- AgCu3K2Cs2 in Pmm2, No. 25: HSEsol+SOC density of states within about 0.4 eV of the Fermi level 0.311 states/eV per atom, energy of mixing from Cs4Cu3Ag and K4Cu3Ag in the Pmm2 structure 13.34 meV/atom
- AlZn3Mg2 in R-3m, No. 166: r2SCAN density of states within about 0.4 eV of the Fermi level 0.299 states/eV per atom
- cubic FeLaO3 in Pm-3m, No. 221: MS-PBEl density of states within about 0.4 eV of the Fermi level 0.426 states/eV per atom, spin polarisation near the Fermi level -53.19 %, largest spin moment on one atom 3.213 μB [lab value: FeLaO3 (orthorhombic perovskite, Pnma): ordered moment 4.6 μB (for Fe)]
- InSr2CaO in P4/mmm, No. 123: LDA density of states within about 0.4 eV of the Fermi level 0.523 states/eV per atom